First-principles data

crystal, space group, system, functional, remark, result, experiment
tetragonal intermetallic Fe13Co3, P4/mmm, "(001) in-plane biaxial strain of +3%, no out-of-plane cell relaxation", DFT-PBE, -, total magnetic moment per atom 2.41 μB per atom, -
orthorhombic Re3B (rhenium boride), Cmcm, pressurized to 15 GPa, PET-MAD-S 1.6 (machine-learned potential), -, atomic volume 11.8 Å³/atom, Re3B (Cmcm) at ambient pressure: volume = 12.21 Å³/atom (diffraction)
InGaAl2O6, R3, -1% biaxial strain in the (0001) plane, DFT-PBE, -, out-of-plane strain ε⊥ for the (0001) orientation 0.668 %, -
orthorhombic InGa2P3 (indium gallium phosphide), Imm2, -, DFT-PBEsol, doubtful: it includes the strain energy of another functional's geometry, E_f -0.31 eV/atom, -
trigonal CsBiRe2O8 (cesium bismuth rhenium oxide), P-3m1, (0001) in-plane biaxial strain of +3%, DFT (r2SCAN), -, lattice constant a 6.092 Å; c 8.390 Å; density 5.186 g/cm³; mean nearest-neighbour distance 1.945 Å; distance from oxygen to the closest atom in its first coordination shell 1.741 Å; largest O–ligand distance in the first coordination shell 1.795 Å, -
SnZrSe4 (tin zirconium selenide), -, two-dimensional (2D) nanosheet, DFT-PBEsol, -, electron work function 5.83 eV, -
pyrite-type PdAs2, -, -, DFT-PBE, without LO-TO splitting, highest optical phonon frequency at Γ 249 cm^-1, -
NdFeCo4Si3, Cmcm, -, DFT-PBE, -, E_f -0.54 eV/atom, -